{"formula": "rhombohedral Bi", "sg": "R-3m", "xc": "DFT (PBEsol)", "G (polycrystalline average) [GPa]": 17.9, "Young's modulus (isotropic average) [GPa]": 46.7, "Poisson's ratio (polycrystalline average)": 0.303, "single-crystal elastic constant C11 [GPa]": 82.0, "single-crystal elastic constant C12 [GPa]": 26.5, "single-crystal elastic constant C13 [GPa]": 27.7, "experiment": "shear modulus 12 GPa (static), Young's modulus 31.7 GPa (298 K), Poisson's ratio 0.33 (293 K, isotropic solid), C11 63.5 GPa (single crystal, 301 K, adiabatic), C12 24.5 GPa (α-As type), C13 24.5 GPa (single crystal, 300 K)"}
{"formula": "Hf2SnC MAX phase", "xc": "r²SCAN+D4", "G (polycrystalline average) [GPa]": 95.2, "Young's modulus (isotropic average) [GPa]": 236, "Poisson's ratio (polycrystalline average)": 0.238, "single-crystal elastic constant C11 [GPa]": 263, "single-crystal elastic constant C12 [GPa]": 66.8, "single-crystal elastic constant C13 [GPa]": 106, "experiment": "Young's modulus 237 GPa"}
{"formula": "Tb3Fe5O12", "sg": "Ia-3d", "xc": "optB88-vdW", "G (polycrystalline average) [GPa]": 69.0, "Young's modulus (isotropic average) [GPa]": 181, "Poisson's ratio (polycrystalline average)": 0.308, "single-crystal elastic constant C11 [GPa]": 251, "single-crystal elastic constant C12 [GPa]": 110, "single-crystal elastic constant C13 [GPa]": 110}
{"formula": "CuMnO2", "sg": "C2/m", "xc": "r²SCAN+U", "G (polycrystalline average) [GPa]": 45.5, "Young's modulus (isotropic average) [GPa]": 122, "Poisson's ratio (polycrystalline average)": 0.342, "single-crystal elastic constant C11 [GPa]": 134, "single-crystal elastic constant C12 [GPa]": 57.5, "single-crystal elastic constant C13 [GPa]": 91.1}
{"formula": "LiGdF4", "sg": "I41/a", "xc": "PBE0", "G (polycrystalline average) [GPa]": 33.2, "Young's modulus (isotropic average) [GPa]": 87.6, "Poisson's ratio (polycrystalline average)": 0.319, "single-crystal elastic constant C11 [GPa]": 115, "single-crystal elastic constant C12 [GPa]": 53.1, "single-crystal elastic constant C13 [GPa]": 61.0}
{"formula": "bcc W", "xc": "BLYP", "G (polycrystalline average) [GPa]": 128, "Young's modulus (isotropic average) [GPa]": 334, "Poisson's ratio (polycrystalline average)": 0.299, "single-crystal elastic constant C11 [GPa]": 469, "single-crystal elastic constant C12 [GPa]": 182, "single-crystal elastic constant C13 [GPa]": 182, "experiment": "shear modulus 160.2 GPa (295 K, Voigt-Reuss-Hill average of ultrasonic elastic constants), Young's modulus 411 GPa (isotropic), Poisson's ratio 0.28 (bcc), C11 501 GPa (bcc), C12 198 GPa (cubic, single crystal, 293 K)"}
{"formula": "CaB3O3(OH)5·4H2O", "sg": "P21/c, no. 14", "xc": "optB88-vdW", "remark": "it relaxed far from the starting structure", "G (polycrystalline average) [GPa]": 15.8, "Young's modulus (isotropic average) [GPa]": 41.3, "Poisson's ratio (polycrystalline average)": 0.303, "single-crystal elastic constant C11 [GPa]": 64.5, "single-crystal elastic constant C12 [GPa]": 21.5, "single-crystal elastic constant C13 [GPa]": 20.8}
{"formula": "CeSn3", "sg": "Pm-3m", "xc": "vdW-DF-cx", "G (polycrystalline average) [GPa]": 35.6, "Young's modulus (isotropic average) [GPa]": 90.6, "Poisson's ratio (polycrystalline average)": 0.274, "single-crystal elastic constant C11 [GPa]": 101, "single-crystal elastic constant C12 [GPa]": 49.9, "single-crystal elastic constant C13 [GPa]": 49.9, "experiment": "Young's modulus 69 GPa (nanoindentation), C11 81 GPa"}
{"formula": "PbHfO3", "sg": "Pbam", "xc": "BEEF-vdW", "G (polycrystalline average) [GPa]": 75.2, "Young's modulus (isotropic average) [GPa]": 187, "Poisson's ratio (polycrystalline average)": 0.244, "single-crystal elastic constant C11 [GPa]": 189, "single-crystal elastic constant C12 [GPa]": 75.5, "single-crystal elastic constant C13 [GPa]": 55.2}
{"formula": "YAlO3", "sg": "Pnma, no. 62", "xc": "r²SCAN+D3", "G (polycrystalline average) [GPa]": 128, "Young's modulus (isotropic average) [GPa]": 321, "Poisson's ratio (polycrystalline average)": 0.250, "single-crystal elastic constant C11 [GPa]": 322, "single-crystal elastic constant C12 [GPa]": 138, "single-crystal elastic constant C13 [GPa]": 135}
{"formula": "In", "sg": "I4/mmm, no. 139", "xc": "optB86b-vdW", "G (polycrystalline average) [GPa]": 7.80, "Young's modulus (isotropic average) [GPa]": 22.0, "Poisson's ratio (polycrystalline average)": 0.408, "single-crystal elastic constant C11 [GPa]": 66.4, "single-crystal elastic constant C12 [GPa]": 22.8, "single-crystal elastic constant C13 [GPa]": 33.6, "experiment": "shear modulus 3.73 GPa (face-centred tetragonal), Young's modulus 11 GPa (face-centred tetragonal), Poisson's ratio 0.46 (298 K), C11 44.5 GPa (single crystal, 293 K), C12 39.44 GPa (tetragonal), C13 41.51 GPa (bct, single crystal, 300 K)"}
{"formula": "BaB6", "sg": "Pm-3m, no. 221", "xc": "vdW-DF3-opt2", "G (polycrystalline average) [GPa]": 135, "Young's modulus (isotropic average) [GPa]": 312, "Poisson's ratio (polycrystalline average)": 0.156, "single-crystal elastic constant C11 [GPa]": 396, "single-crystal elastic constant C12 [GPa]": 28.6, "single-crystal elastic constant C13 [GPa]": 28.6, "experiment": "Young's modulus 385 GPa (CaB6 type)"}